Simulation summary

monoclinic SnGe2Te3 in No. 8 by PBE => atomic volume 30.3 Å³ per atom
hexagonal ZrCo6SiGe5 in No. 187, [1-100] axis strained uniaxially by +0.5% by PET-OMat-S (machine-learned potential) => atomic volume 13.1 Å³ per atom
α-Ti in P63/mmc, at 2 GPa by optB88-vdW => atomic volume 16.8 Å³ per atom; vs experiment: Ti (P63/mmc) at ambient pressure: volume = 17.66 Å³/atom (diffraction)
HfPtSe4 in P2/m, -2% biaxial strain in the (100) plane by PBE+D3(BJ) => atomic volume 21.9 Å³ per atom